Computed values

CuZn4 (C2/m), +1% axial strain in the [100] direction
functional: PBE
remark: doubtful
total energy per atom referenced to zero strain: 0.430 meV/atom

O3PbTi (P4mm), +1.2% (001) biaxial strain
functional: r2SCAN
volume per atom: 12.7 Å³ per atom
experiment: unstrained O3PbTi (P4mm): volume = 12.62 Å³/atom (298 K, diffraction)

Cs4TlF5 (C2/m)
functional: PBEsol
hole eff. mass (directional harmonic avg.): 5.309 m_e
VRH shear modulus G: 12.82 GPa
Hill-averaged Young's modulus: 34.36 GPa
Poisson's ratio (Hill): 0.340
longitudinal acoustic velocity (polycrystalline average): 3.049 km/s

ordered HfS1.2Se0.8 (P-3m1), P-3m1 configuration, 40% heteroatomic pairs
functional: optB88-vdW
remark: doubtful: it includes the strain energy of another functional's geometry
relative energy vs. P3m1 ordering: -2.160 meV/atom

Te (Pm-3m)
functional: r2SCAN
incompressibility: 55 GPa
experiment: Te (P3121): bulk modulus = 23 GPa (298 K, isothermal)

O3Sn2Zn (C2/m), ε_biax = +3% in the (001) plane, all other strains zero
functional: r2SCAN
mean in-plane stress (negative in compression): 3.916 GPa

stishovite (SiO2) (P42/mnm)
functional: PBEsol
volume per atom: 8.0 Å³ per atom
experiment: volume = 7.77 Å³/atom (300 K, diffraction)

BeNaSb (P6_3/mmc), -2.4% (0001) biaxial strain
functional: HSE06@PBE
calculated band-gap energy: 1.29 eV